{"formula": "WO3", "sg": "P4/nmm", "case": "-1.5% biaxial strain in the (110) plane", "xc": "GW (G0W0 from PBE)", "calculated minimum direct energy gap [eV]": 1.126, "observed": "unstrained WO3 (P21/c): smallest direct gap 3.5 eV (direct optical gap, photoelectrochemical)"}
{"formula": "Rh2Al", "sg": "I4/mmm", "xc": "GGA-PBEsol", "mean atomic volume [A^3/atom]": 13.5}
{"formula": "rock-salt lanthanum monosulfide", "sg": "Fm-3m", "case": "pressurized to 1 GPa", "xc": "rSCAN", "calculated bandgap energy [eV]": 0.00, "observed": "LaS (Fm-3m) at ambient pressure: band gap 0 eV (a metal, no gap)"}
{"formula": "CoFeMn2", "sg": "Immm", "case": "biaxial ε∥ = +2.4%, (001) plane", "xc": "MEAM (force field)", "mean atomic volume [A^3/atom]": 12.1}
{"formula": "germanium telluride", "case": "sheet", "xc": "GGA-PBE", "conduction band minimum below the vacuum level [eV]": 3.38}
{"formula": "CoNi3Si4", "sg": "R3", "case": "-1.5% biaxial strain in the (0001) plane, other dimensions held", "xc": "GGA-PBEsol", "average nearest-neighbor distance [Å]": 2.309, "distance from nickel to the closest atom in its first coordination shell [Å]": 2.312, "longest center-to-vertex distance in the Ni coordination polyhedron [Å]": 2.730}
{"formula": "In2Sb2PAs3", "sg": "Pmm2", "case": "+1.12% shear strain between [010] and [001]", "xc": "r²SCAN", "remark": "doubtful", "mean density of states in a window of roughly ±0.2 eV centred on EF [states/eV per atom]": 0.233}
{"formula": "TiHfPb2O6", "sg": "Pmm2", "xc": "MACE-MPA-0+D3(BJ) (machine-learned potential)", "lowest zone-center optical phonon frequency (negative if imaginary) [cm⁻¹]": -57.31}